Simulation summary

Q: What does optB88-vdW give for WMoSi4 (tungsten molybdenum silicide) (space group Cmmm)?
A: The calculated band gap is 0.00 eV.

Q: What does hybrid DFT (HSE06) give for the (100) surface of rutile TiO2 (space group P42/mnm) (6.9 Å film)?
A: The calculated band gap is 3.68 eV.
When bulk TiO2 (rutile, P42/mnm) is measured, the band gap is 3.0 eV.

Task: estimate the hybrid DFT (HSE06) result for FeC2N2Te2 (space group C2/m).
Answer: calculated band gap 2.09 eV

Task: estimate the hybrid DFT (HSE06) result for a (11-20) slab of Ga3P2Sb (space group P3m1) (7.9 Å film).
Answer: calculated band gap 1.47 eV
In experiments on Ga3P2Sb (alloy, F-43m), the band gap is 1.65 eV (film).

Q: What does HSE06@PBE give for SrSO3 (space group P21/m)?
A: The calculated band gap is 5.89 eV.

Task: estimate the HSE06@PBE result for a (001) slab of reidite (ZrSiO4) (space group I41/a) (10.5 Å film).
Answer: calculated band gap 6.23 eV
Measurements on bulk ZrSiO4 (amorphous) find a band gap of 6.0 eV.

Task: estimate the DFT-PBEsol result for a (11-20) slab of PbSiGe2 (space group R3m) (6.2 Å film).
Answer: calculated band gap 0.00 eV

Task: estimate the hybrid DFT (HSE06) result for HfSnS4 (hafnium tin sulfide) (space group Cm).
Answer: calculated band gap 1.87 eV